First-principles data

1. rhombohedral ytterbium manganese sulfide (YbMnS2) [R-3m]: r2SCAN meta-GGA maximum local magnetic moment 4.36 Bohr magnetons, net magnetization 0.75 T, unsigned degree of spin polarisation at EF 99 %, ferromagnetic stabilization energy relative to the lowest competing magnetic order 9 meV per magnetic atom
2. monoclinic GdO(OH) [P21/m]: r2SCAN meta-GGA maximum local magnetic moment 6.86 Bohr magnetons, net magnetization 0.00 T, ferromagnetic stabilization energy relative to the lowest competing magnetic order -5 meV per magnetic atom
3. monoclinic magnesium iron oxide (MgFeO2) [C2/m]: r²SCAN+U maximum local magnetic moment 3.40 Bohr magnetons, net magnetization 0.00 T, ferromagnetic stabilization energy relative to the lowest competing magnetic order -16.7 meV per magnetic atom
4. tavorite LiMn(PO4)(OH): r2SCAN meta-GGA maximum local magnetic moment 3.33 Bohr magnetons, net magnetization 0.00 T, ferromagnetic stabilization energy relative to the lowest competing magnetic order -5 meV per magnetic atom
5. tetragonal intermetallic MnPt [I41/amd]: r2SCAN meta-GGA maximum local magnetic moment 4.01 Bohr magnetons, net magnetization 0.00 T, unsigned degree of spin polarisation at EF 0.0 %, ferromagnetic stabilization energy relative to the lowest competing magnetic order -196 meV per magnetic atom; vs experiment: MnPt (P4/mmm): ordered moment = 4.3 μB (for Mn, at room temperature)
6. triclinic Ni5V2O9F3 [P1]: r²SCAN+rVV10 (remark: the magnetic order is undecided) maximum local magnetic moment 1.69 Bohr magnetons, net magnetization 0.17 T, ferromagnetic stabilization energy relative to the lowest competing magnetic order -39 meV per magnetic atom
7. monoclinic zirconium titanium iodide (Zr2TiI6) [P21/m]: r²SCAN+rVV10 maximum local magnetic moment 1.16 Bohr magnetons, net magnetization 0.00 T
8. triclinic Os3C4O4I8 [P-1]: r²SCAN+rVV10 maximum local magnetic moment 1.17 Bohr magnetons, net magnetization 0.00 T, ferromagnetic stabilization energy relative to the lowest competing magnetic order -7 meV per magnetic atom
9. VI2 [Pnnm]: r²SCAN+U+rVV10 maximum local magnetic moment 2.69 Bohr magnetons, net magnetization 0.37 T, ferromagnetic stabilization energy relative to the lowest competing magnetic order 4.4 meV per magnetic atom
10. Fe3Co4Ga [Im-3m]: r2SCAN meta-GGA maximum local magnetic moment 3.05 Bohr magnetons, net magnetization 1.89 T, unsigned degree of spin polarisation at EF 64 %, ferromagnetic stabilization energy relative to the lowest competing magnetic order 199 meV per magnetic atom
11. PbCuNiF6 [P21]: r2SCAN meta-GGA maximum local magnetic moment 1.67 Bohr magnetons, net magnetization 0.00 T, ferromagnetic stabilization energy relative to the lowest competing magnetic order -53 meV per magnetic atom
12. tetragonal lithium iron phosphide (LiFeP) [P4/nmm]: DFT (PBE) maximum local magnetic moment 0.34 Bohr magnetons, net magnetization 0.00 T, unsigned degree of spin polarisation at EF 0.0 %, ferromagnetic stabilization energy relative to the lowest competing magnetic order -1 meV per magnetic atom
13. Ca4Gd3At17 [P1]: r2SCAN meta-GGA (remark: the magnetic order is undecided) maximum local magnetic moment 7.03 Bohr magnetons, net magnetization 0.20 T, ferromagnetic stabilization energy relative to the lowest competing magnetic order 0.0 meV per magnetic atom
14. orthorhombic CrTeI [Pmma]: r²SCAN+rVV10 (remark: the magnetic order is undecided) maximum local magnetic moment 3.21 Bohr magnetons, net magnetization 0.00 T, unsigned degree of spin polarisation at EF 0.0 %, ferromagnetic stabilization energy relative to the lowest competing magnetic order -1 meV per magnetic atom
15. tetragonal Mn2NiGa: r²SCAN+rVV10 maximum local magnetic moment 3.57 Bohr magnetons, net magnetization 0.19 T, unsigned degree of spin polarisation at EF 9 %, ferromagnetic stabilization energy relative to the lowest competing magnetic order -194 meV per magnetic atom
16. CoSnBr5F [P21]: r2SCAN meta-GGA maximum local magnetic moment 2.49 Bohr magnetons, net magnetization 0.00 T, ferromagnetic stabilization energy relative to the lowest competing magnetic order -1 meV per magnetic atom
17. LiCr2F6 [Pc]: r2SCAN meta-GGA maximum local magnetic moment 3.02 Bohr magnetons, net magnetization 0.81 T, ferromagnetic stabilization energy relative to the lowest competing magnetic order 7 meV per magnetic atom
18. tetragonal barium molybdenum technetium oxide (Ba3MoTc2O9) [P4/mmm]: r²SCAN+U maximum local magnetic moment 1.48 Bohr magnetons, net magnetization 0.00 T, unsigned degree of spin polarisation at EF 0.0 %, ferromagnetic stabilization energy relative to the lowest competing magnetic order -293 meV per magnetic atom
19. CuSiO3 [Pmma]: r²SCAN+rVV10 maximum local magnetic moment 0.71 Bohr magnetons, net magnetization 0.00 T, ferromagnetic stabilization energy relative to the lowest competing magnetic order -2 meV per magnetic atom
20. orthorhombic sodium osmium nitride (Na3OsN3) [Cmc21]: r2SCAN meta-GGA maximum local magnetic moment 0.36 Bohr magnetons, net magnetization 0.00 T, unsigned degree of spin polarisation at EF 0.0 %, ferromagnetic stabilization energy relative to the lowest competing magnetic order -8 meV per magnetic atom
21. triclinic chromium oxide (Cr5O8) [P-1]: r2SCAN meta-GGA maximum local magnetic moment 2.26 Bohr magnetons
22. orthorhombic intermetallic ZrCuAl [Imma]: DFT (PBEsol) maximum local magnetic moment 0.33 Bohr magnetons, net magnetization 0.15 T, unsigned degree of spin polarisation at EF 8 %, ferromagnetic stabilization energy relative to the lowest competing magnetic order 6 meV per magnetic atom
23. cubic calcium manganese aluminum oxide (CaMn3Al4O12) [Im-3]: r²SCAN+U maximum local magnetic moment 3.29 Bohr magnetons, net magnetization 0.70 T, unsigned degree of spin polarisation at EF 100 %, ferromagnetic stabilization energy relative to the lowest competing magnetic order 23 meV per magnetic atom
24. BiMnSe2Br [Pnma]: r²SCAN+rVV10 maximum local magnetic moment 4.38 Bohr magnetons, net magnetization 0.00 T, ferromagnetic stabilization energy relative to the lowest competing magnetic order -26 meV per magnetic atom
25. monoclinic CuInO(AsO4) [C2/c]: r2SCAN meta-GGA maximum local magnetic moment 0.66 Bohr magnetons, net magnetization 0.00 T, ferromagnetic stabilization energy relative to the lowest competing magnetic order -12.4 meV per magnetic atom
26. LiFeCoGe [I-4m2]: r2SCAN meta-GGA maximum local magnetic moment 2.78 Bohr magnetons, net magnetization 0.00 T, unsigned degree of spin polarisation at EF 0.0 %, ferromagnetic stabilization energy relative to the lowest competing magnetic order -114 meV per magnetic atom
27. Ni2UO6 [P312]: r²SCAN+rVV10 maximum local magnetic moment 1.38 Bohr magnetons, net magnetization 0.25 T, ferromagnetic stabilization energy relative to the lowest competing magnetic order 20 meV per magnetic atom
28. CoCrO4 [F-43m]: r²SCAN+U maximum local magnetic moment 2.48 Bohr magnetons, net magnetization 0.26 T, ferromagnetic stabilization energy relative to the lowest competing magnetic order 0.0 meV per magnetic atom
29. monoclinic lithium titanium chloride (LiTi2Cl6) [C2]: r²SCAN+U+rVV10 maximum local magnetic moment 1.42 Bohr magnetons, net magnetization 0.00 T, ferromagnetic stabilization energy relative to the lowest competing magnetic order -2 meV per magnetic atom
30. orthorhombic lithium vanadium chloride (Li2VCl4) [Cmmm]: r2SCAN meta-GGA maximum local magnetic moment 2.45 Bohr magnetons, net magnetization 0.00 T, ferromagnetic stabilization energy relative to the lowest competing magnetic order -23 meV per magnetic atom
31. orthorhombic intermetallic Mn2Pt4HgGa [Cmmm]: DFT (PBE) maximum local magnetic moment 3.78 Bohr magnetons, net magnetization 0.00 T, unsigned degree of spin polarisation at EF 0.0 %, ferromagnetic stabilization energy relative to the lowest competing magnetic order -120 meV per magnetic atom
32. pyrochlore Lu2V2O7: r²SCAN+U maximum local magnetic moment 0.84 Bohr magnetons, net magnetization 0.19 T, ferromagnetic stabilization energy relative to the lowest competing magnetic order 7.8 meV per magnetic atom; vs experiment: ordered moment = 0.95 μB (powder, for V, 5 K, SQUID saturation moment per V), saturation moment per atom = 0.169 μB (pyrochlore, 4.2 K)